DFT results

Crystal, Symmetry, System, Method, Remark, Result, experiment
Co3Al, Fm-3m, "(110) surface, 5.9 Å film", WC, doubtful: it includes the strain energy of another functional's geometry, E_surf 2.77 J/m^2, -
Ir (iridium), "R3̄m, #166", "(112̄0) slab, film thickness 10.8 Å", PET-OMat-S (machine-learned potential), -, E_surf 2.71 J/m^2, -
U2Pt2In, P4/mbm, "(100) surface, 11.5 Å film", PBEsol+D3(BJ)-ATM, not the ground state, electron work function 3.32 eV, -
Sn3Br2I4, P-3m1, "Ag substituting for Sn (next to 3 Br and 3 I), 1 in 12", TM, doubtful: it includes the strain energy of another functional's geometry, substitutional energy 1.62 eV, -
tungsten rhenium sulfide WReS₄, "Pmmn, #59", "freestanding sheet, N = 3 layers", HSEsol, -, DOS near EF (about ±0.2 eV) 0.353 states/eV per atom, -
Bi₂SSe₂, "Pnma, #62", -, MS0, doubtful: it includes the strain energy of another functional's geometry, ΔHf -0.28 eV atom⁻¹, -
InGa5P4As2, Pm, "neutral Ga vacancy (site 3 of 5), 24-atom cell, from the pure elements", GGA-PBEsol, -, defect formation enthalpy ΔHf 2.72 eV, -
intermetallic V₂Mo, "I4/mmm, #139", -, WC, doubtful: it includes the strain energy of another functional's geometry, ΔHf -0.09 eV atom⁻¹, -
intermetallic Hf₂IrAl₃, "R3̄m, #166", "neutral antisite aluminum on the hafnium sublattice (AlHf), 24-atom simulation cell, with respect to the elemental phases", DFT-LDA, -, defect formation enthalpy ΔHf 1.18 eV, -
CdAlSbSe, R3m, "(11-20) surface, 19.5 Å film", r²SCAN+D4, -, E_surf 0.57 J/m^2, -
intermetallic Sr₅Mg₄Zn, "P4/mmm, #123", -, MACE-MPA-0 (machine-learned potential), -, volume 35.3 A^3/atom, -
intermetallic NiCu₅, "P3̄m1, #164", "(101̄0) slab, film thickness 4.3 Å", DFT-LDA, -, electron work function 4.83 eV, -
MnTi2S4, C2/m, -, PET-OMat-S (machine-learned potential), -, ΔHf -1.21 eV atom⁻¹, -
intermetallic PtPdZn₄, "C2/m, #12", "(100) slab, film thickness 12.2 Å", HISS, -, DOS near EF (about ±0.2 eV) 0.203 states/eV per atom, -
Ni3In2Bi, P-6m2, "neutral Ni-on-Bi antisite, 36-atom cell", N12, -, DOS near EF (about ±0.4 eV) 0.596 states/eV per atom, -
tetragonal lanthanum vanadate, "I4₁/amd, #141", -, r²SCAN, -, unit-cell edge length a 7.462 Å; unit-cell parameter c 6.549 Å, "a = 7.458, c = 6.542 Å (X-ray diffraction)"
intermetallic V₆IrGa, "Pm3̄, #200", "lithium substituting for gallium (Li_Ga), 1/4 substitution", rVV10, -, DOS near EF (about ±0.4 eV) 0.984 states/eV per atom, -
intermetallic Mg₃RhZn₈, "R3m, #160", -, SCAN+rVV10, doubtful: it includes the strain energy of another functional's geometry, ΔHf -0.25 eV atom⁻¹, -
Y5S6, C2/m, "(010) surface, 17.3 Å film", MS1, -, calculated Eg 0.00 eV, -
lanthanum copper silicide La₂CuSi, "R3m, #160", "neutral silicon self-interstitial (Siᵢ), 32-atom supercell", HISS, -, DOS near EF (about ±0.4 eV) 0.522 states/eV per atom, -
Cd₅ZnS₅Se, "R3, #146", "bromine substituting for sulfur (BrS) (site 3 of 3), 1/10 substitution", rSCAN, doubtful: it includes the strain energy of another functional's geometry, substitutional energy 1.10 eV, -
intermetallic Mg₂RhAl₃, "P6₃/mmc, #194", -, GGA-PBEsol, -, lowest ω_opt(Γ) (< 0 if imaginary) 105.8 cm-1, -
Co8In, I4/mmm, "(001) surface, 3.6 Å film", MACE-MPA-0 (machine-learned potential), -, E_surf 2.08 J/m^2, -
intermetallic SrCa₂LaNi₈, "R3m, #160", -, TM, -, DOS near EF (about ±0.4 eV) 0.795 states/eV per atom, -